Calculated properties

HSE06+D3(BJ) predicts that HfVSe2Te2 (P2/m, No. 10) has a volume of 23.5 Å³/atom.
N12 gives Cd3HgS2Te2 (P3m1) (+1% uniaxial strain along [0001]) a volume of 29.9 Å³/atom.
HISS gives Zr2MoAu (Fm-3m) (+1% biaxial strain in the (001) plane) a volume of 19.1 Å³/atom.
PET-MAD-S 1.6 (machine-learned potential) gives La2Zr2O5S2 (I4/mmm, No. 139) (at 6 GPa) a volume of 17.2 Å³/atom.
PBE0+SOC predicts that Mg4Pb2Se5S (C2/m) has a volume of 22.8 Å³/atom.
GGA-PBEsol predicts that LaAgGa2 (R-3m, No. 166) has a volume of 21.7 Å³/atom.
optPBE-vdW predicts that Ti2TaNbRu4 (P4/mmm) has a volume of 15.4 Å³/atom.
HSE12s gives Na2AuCoO4 (Cm, No. 8) (-0.75% (100) biaxial strain) a volume of 13.9 Å³/atom.
PET-OMat-S (machine-learned potential) gives ordered Sr0.5Ca0.5O2 (C2, No. 5) (-1.5% (001) biaxial strain) a volume of 14.1 Å³/atom.
Experiment gives TaCo3 (Pm-3m) a volume of 12.36 Å³/atom (diffraction). SevenNet-0 (machine-learned potential) predicts that L12 TaCo3 (Pm-3m) has a volume of 12.1 Å³/atom.
WC gives Na2AgInSe2 (P-6m2) a volume of 22.8 Å³/atom.
r²SCAN gives ordered Cd0.5Mg0.5S0.75Se0.25 (Amm2, No. 38) a volume of 24.8 Å³/atom.
GGA-PBEsol predicts that HgPbS2 (P-4m2) (at 0.5 GPa) has a volume of 29.5 Å³/atom.
As measured, unstrained ZnSe (F-43m) has a volume of 22.55 Å³/atom (diffraction). PET-OMat-S (machine-learned potential) gives ZnSe (uniaxial strain ε = -1.5% along [001]) a volume of 23.5 Å³/atom.
Experimentally, Cu2O (Pn-3m) has a volume of 12.97 Å³/atom (diffraction). r2SCAN+rVV10 gives Cu2O (Fm-3m) a volume of 10.9 Å³/atom.
GGA-PBEsol predicts that CsCd2GaSe4 (I-42m, No. 121) (remark: doubtful: a reported test of magnetic order or of stability may not show what is said of it) has a volume of 28.8 Å³/atom.